{"compound": "ordered ScIn0.5Al0.5O3", "space_group": "R3", "method": "HSE03", "calculated electronic band gap [eV]": 4.93}
{"compound": "Ge9C", "space_group": "Cm", "method": "PBEsol", "distance from carbon to the closest atom in its first coordination shell [Å]": 2.011, "largest C–ligand distance in the first coordination shell [Å]": 2.189}
{"compound": "alpha-tungsten diphosphide", "system": "under uniaxial strain of +0.8% in the [010] direction", "method": "rev-vdW-DF2", "calculated electronic band gap [eV]": 0.00, "experiment": "unstrained WP2 (Cmc21): band gap 0 eV (a metal, no gap)"}
{"compound": "ordered In0.5Ga0.5S0.5Se0.5", "space_group": "P3m1", "method": "LDA", "calculated electronic band gap [eV]": 0.52}
{"compound": "PtSi", "space_group": "P213", "method": "PBE", "average DOS within approximately ±0.2 eV of the Fermi level [states/eV per atom]": 0.239}
{"compound": "PbF4", "space_group": "I4/mmm", "system": "at 8 GPa", "method": "r²SCAN+D3(BJ)", "average volume per atom [A^3/atom]": 12.5, "experiment": "PbF4 (I4/mmm) at ambient pressure: volume 14.48 Å³/atom (diffraction)"}
{"compound": "wurtzite gallium antimonide", "method": "MACE-MPA-0 (machine-learned potential)", "B0 [GPa]": 50, "experiment": "GaSb (F-43m): bulk modulus 56 GPa (polycrystal, 298 K)"}
{"compound": "cubic VFeSb", "method": "WC", "B0 [GPa]": 171}
{"compound": "ordered CaCd0.5Zn0.5O2", "space_group": "P4/mmm", "method": "PBEsol", "average volume per atom [A^3/atom]": 12.5}
{"compound": "InCuGa2O4", "space_group": "P-6m2", "system": "-1.6% biaxial strain in the (10-10) plane", "method": "PBEsol", "c-axis length [Å]": 12.05, "mass density [g/cc]": 6.849, "mean distance to the closest neighbouring atom [Å]": 1.948, "distance from oxygen to the closest atom in its first coordination shell [Å]": 1.822, "largest O–ligand distance in the first coordination shell [Å]": 2.214, "perpendicular strain ε⊥ along the (10-10) normal [%]": 1.108}
{"compound": "ordered In0.4Ga0.4Al0.2Sb", "space_group": "Imm2", "system": "-1.5% biaxial strain parallel to (001)", "method": "PBE+D3(BJ)", "average volume per atom [A^3/atom]": 31.2}
{"compound": "ordered Ge0.6Sn0.4Te", "space_group": "C2/m", "method": "PBEsol", "average Ge-site bond length (6 nearest neighbors) [Å]": 3.001}